Q: What does r2SCAN give for CuZrF6 (P-1)?
A: The atomic volume is 14.0 Å3/atom.

Q: What does vdW-DF-cx give for stannite Cu2ZnSnSe4?
A: The atomic volume is 23.8 Å3/atom.
As measured, Cu2ZnSnSe4 (I-42m) has a volume of 22.93 Å³/atom (diffraction).

Q: What does PBEsol give for TlI-type SnS (-2% (010) biaxial strain)?
A: The atomic volume is 22.4 Å3/atom.
Experiment gives unstrained SnS (Pnma) a volume of 24.54 Å³/atom (diffraction).

Task: estimate the rVV10 result for TaTi2Se6 (C2/m).
Answer: atomic volume 23.2 Å3/atom